Calculations on CdAl2HfS6 (space group P-3m1) with r²SCAN+rVV10 yield an average volume per atom of 22 Å³/atom. In the lab, MnO (Fm-3m) shows a volume of 10.99 Å³/atom (diffraction). Calculations on MnO (space group Pa-3) with r²SCAN+U yield an average volume per atom of 12 Å³/atom. Calculations on Ti3AlO (space group Pm-3m) with r²SCAN yield an average volume per atom of 14 Å³/atom. Calculations on Mg2NiSi (space group P63/mmc) with PBE yield an average volume per atom of 16 Å³/atom.